PBE gives ordered LiZnAs0.75P0.25 (P-43m) a B0 of 56 GPa. PBEsol predicts that tetragonal SrTiO3 (I4/mcm) has a B0 of 182 GPa. Experimentally, SrTiO3 (Pm-3m) has a bulk modulus of 176 GPa. PBE gives CoAl6 intermetallic (Immm) a B0 of 100 GPa. rigid-ion Morse (force field) predicts that ordered Ba0.5Sr0.5TiO3 (Fm-3m) has a B0 of 165 GPa. PBE+D3(BJ) gives ordered PtS0.5SeTe0.5 (P3m1) a B0 of 72 GPa. PBEsol gives ordered AlIn0.5Ga0.5O3 (R3) a B0 of 206 GPa. PBEsol gives BeTiNi2 intermetallic (P4/mmm) a B0 of 183 GPa. MACE-MPA-0 (machine-learned potential) gives TiTaCo2Si2 (titanium tantalum cobalt silicide) (Pmn2_1) a B0 of 222 GPa. MACE-MPA-0 (machine-learned potential) gives In3P2As (I-4m2) a B0 of 64 GPa. PET-MAD-S 1.6 (machine-learned potential) predicts that Hf4WC5 (hafnium tungsten carbide) (Immm) has a B0 of 246 GPa. LDA gives B2 CoAl (Pm-3m) a B0 of 208 GPa. When it is measured, the bulk modulus is 162 GPa. PBEsol gives LaLu3Zr4O14 (lanthanum lutetium zirconium oxide) (R-3m) a B0 of 176 GPa. MACE-MPA-0+D3(BJ) (machine-learned potential) gives ordered ZnSn0.5Ge0.5N2 (Pc) a B0 of 158 GPa. SevenNet-0+D3(BJ) (machine-learned potential) predicts that AlInGa4As6 (aluminum indium gallium arsenide) (Cm) has a B0 of 63 GPa. LDA gives Ge3As4 (P-43m) a B0 of 59 GPa. SevenNet-l3i5 (machine-learned potential) predicts that SrCuMnAs2 (strontium copper manganese arsenide) (I-4m2) (remark: doubtful: it relaxed to a cell whose proportions differ from the given one's by over 8%) has a B0 of 49 GPa. GFN1-xTB (tight binding) predicts that ordered Ga0.6Al0.4As0.4P0.6 (Cm) has a B0 of 65 GPa. LDA predicts that ordered In0.2Ga0.4Al0.4P (Imm2) has a B0 of 86 GPa. PBE gives ordered Mg0.8Cd0.2Se (R3m) a B0 of 45 GPa. PET-MAD-S 1.6 (machine-learned potential) gives RuCu2Al6 intermetallic (P-3m1) a B0 of 105 GPa. MACE-MPA-0 (machine-learned potential) predicts that Co2Ni2Cu (Immm) has a B0 of 188 GPa. MACE-MPA-0 (machine-learned potential) gives ordered InP0.8As0.2 (R3m) a B0 of 65 GPa. PET-OMAD-S (machine-learned potential) gives In2TaVO8 (indium tantalum vanadium oxide) (Amm2) a B0 of 75 GPa. PET-OMat-S (machine-learned potential) gives rock-salt MgO a B0 of 153 GPa. As measured, it has a bulk modulus of 160.3 GPa (ground-state structure, not zinc-blende).